compound, symmetry, method, shear modulus [GPa], Young's modulus [GPa], Poisson ratio, density [g/cm³], hydrostatic bulk modulus [GPa], universal anisotropy index, expt.
Na3Ca3AlP4, P63mc, r²SCAN, 26.4, 66.3, 0.25, 2.21, 44.9, 0.12, "Na3Ca3AlP4 (phase not stated): density 2.21 g/cm³ (200 K, hexagonal, X-ray density)"
BiMn2O5, Pbam, r2SCAN+U, 72.0, 185, 0.29, 7.08, 137, 0.38, "density 7.133 g/cm³ (pycnometry), bulk modulus 138 GPa (synchrotron powder XRD in diamond anvil cell)"
LaMgPd2, Pmmn, r²SCAN, 18.8, 51.7, 0.38, 7.14, 69.9, 3.3, -
TiIr2Pd, P4/mmm, r²SCAN, 160, 403, 0.26, 15.6, 279, 0.42, -
La2AgN, Cmcm, r²SCAN, 30.9, 81.1, 0.31, 7.28, 71.9, 0.17, -
KCdB3O6, C2/c, r²SCAN, 12.2, 33.5, 0.38, 3.26, 40.3, 5.3, -
Y3AgAl3, C2/m, r²SCAN, 40.5, 102, 0.26, 4.55, 71.1, 0.19, -
Hf2Ni4ZnAl, P-3m1, r²SCAN, 64.0, 170, 0.33, 10.1, 168, 0.09, -